Calculated properties

Ag5Al3 (No. 8), neutral missing Al atom (next to 8 Ag and 4 Al), supercell of 32 atoms, under silver-rich conditions
functional: SG4
remark: doubtful: it includes the strain energy of another functional's geometry
energy of formation: 0.86 eV

1T-vanadium disulfide, Sn-for-S substitution, 1 of 18 replaced
functional: PET-OMat-S (machine-learned potential)
remark: doubtful: it includes the strain energy of another functional's geometry
ΔE_sub: 1.26 eV

SmLu3S8 (P1)
functional: SevenNet-0 (machine-learned potential)
S-wave velocity of the polycrystalline material: 2.247 km/s
elastic Debye temperature θD: 277.4 K

(001)-oriented Mg2La8In surface (No. 12), 22.8 Å thick
functional: DFT (PBEsol)
average DOS within approximately ±0.2 eV of the Fermi level: 1.205 states/eV per atom

Pt2PdNi6 (No. 136)
functional: PET-OMat-S (machine-learned potential)
bulk modulus B: 204 GPa

(110)-oriented Ni4Si surface (No. 87), 3.8 Å thick
functional: r2SCAN+rVV10
γ_surf: 3.01 J m⁻²

NaAcFeH6 (P3m1), neutral H vacancy (site 1 of 2), 27-atom cell
functional: DFT (PBEsol)
total magnetic moment per cell: 1 Bohr magnetons
largest on-site spin moment: 0.463 Bohr magnetons

(110)-oriented NbPd surface (No. 123), 5.9 Å thick
functional: DFT-LDA
electron work function: 4.68 eV

Sn5Ge2Si5 (No. 156), neutral antisite Si on the Ge sublattice (site 2 of 2), 36 atoms per supercell, pure elements as reference
functional: HSE06 hybrid DFT
remark: doubtful: it includes the strain energy of another functional's geometry
energy of formation: 0.13 eV

(10-10)-oriented GaAl2N3 surface (No. 157), 9.4 Å thick
functional: r2SCAN meta-GGA
γ_surf: 2.26 J m⁻²

(11-20)-oriented In2Al2P3As surface (No. 156), 4.0 Å thick
functional: DFT (PBEsol)
valence band maximum below the vacuum level: 5.75 eV

BiRu3O6 (No. 146), neutral missing O atom (4-fold site), 30 atoms per supercell, pure elements as reference
functional: OFR2
remark: doubtful: it includes the strain energy of another functional's geometry
energy of formation: 2.49 eV

(100)-oriented La3Ni surface (No. 62), 10.5 Å thick
functional: PET-OMat-S (machine-learned potential)
γ_surf: 0.80 J m⁻²

HfVO4 (P2/c), neutral Hf-on-V antisite, 24-atom cell
functional: r2SCAN meta-GGA
average displacement of first-nearest-neighbor atoms away from the defect site: 0.092 Å
maximum displacement of a host atom from its unrelaxed position: 0.156 Å

(101)-oriented PtAuSn4 surface (No. 123), 7.6 Å thick
functional: r2SCAN meta-GGA
⟨dNN⟩: 2.796 Å
z_max − z_min of the slab's atomic positions: 5.762 Å
closest atom–atom distance: 2.727 Å

Cu3AsSe4 (No. 121)
functional: LAK
remark: doubtful: the average over energy may be far from the value at the Fermi level itself, and can even change the other way
average DOS within approximately ±0.4 eV of the Fermi level: 0.292 states/eV per atom

orthorhombic AgCNS (Pnnm)
functional: DFT (PBEsol)
atomic volume: 19.6 Å^3/atom
experiment: volume = 20.16 Å³/atom (diffraction)

ZrS2 (R-3m)
functional: vdW-DF3-opt1
hole effective mass mh* harmonically averaged over directions: 0.711 m₀

CsLi2BiBr6 (R-3), Pd substituting for Li, 1 in 6
functional: DFT (PBEsol)
ΔE_sub: 3.66 eV

SrAu2Sn2 (P21/m), (010) surface, 4.6 Å film
functional: DFT (PBEsol)
average DOS within approximately ±0.2 eV of the Fermi level: 0.494 states/eV per atom

TaMn2Ge (P4/mmm), Ga substituting for Ge, 12.5% Ga
functional: PBEsol+DMFT
largest screened d-shell local moment in the paramagnetic phase: 0.589 Bohr magnetons
max. d-shell μ_inst: 1.935 Bohr magnetons

InGaWO6 (No. 113)
functional: vdW-DF-cx
theoretical smallest valence-to-conduction band gap at the same k-point: 1.417 eV

hexagonal vanadium disilicide
functional: HSE06 hybrid DFT
average DOS within approximately ±0.4 eV of the Fermi level: 0.313 states/eV per atom

LiSrP (No. 187), Bi-for-Sr substitution, 1 of 8 replaced
functional: HSE06 hybrid DFT
theoretical widest DOS gap near the Fermi level EF: 0.455 eV
theoretical occupied-unoccupied gap: 0.000 eV

Ba2Al3GaSe8 (No. 6)
functional: PET-MAD-S 1.6 (machine-learned potential)
atomic volume: 29.2 Å^3/atom

In2PSb (No. 156), Ge-for-P substitution, 1 of 9 replaced
functional: r2SCAN meta-GGA
ΔE_sub: 0.81 eV

Hf2ZrS4Se2 (No. 8), 2D form, 1-layer-thick film
functional: HSE06+D3
theoretical bandgap energy: 1.63 eV

PdNi2 (P-3m1), (0001) surface, 12.4 Å film
functional: r2SCAN meta-GGA
magnetic moment: 0.63 μB per atom

Sr8ZnAg (No. 65)
functional: PET-OMat-S (machine-learned potential)
bulk modulus B: 14 GPa

BaIn4Ga3 (P4/mmm), neutral In vacancy, 32-atom cell, from the pure elements
functional: r2SCAN+D4+SOC
remark: doubtful: it includes the strain energy of another functional's geometry
energy of formation: 0.69 eV

ThSe2Cl2 (No. 12), S-for-Cl substitution, 1 of 12 replaced
functional: rVV10
total magnetic moment per cell: 1 Bohr magnetons
largest on-site spin moment: 0.081 Bohr magnetons

PdCrO4 (No. 109), vanadium-for-Cr substitution, 1 of 4 replaced
functional: r2SCAN meta-GGA
lattice parameter a: 6.343 Å
c-axis lattice parameter: 6.002 Å
mean dopant–neighbour distance over the 6 closest atoms: 1.889 Å
relative change in volume per atom: 0.662 %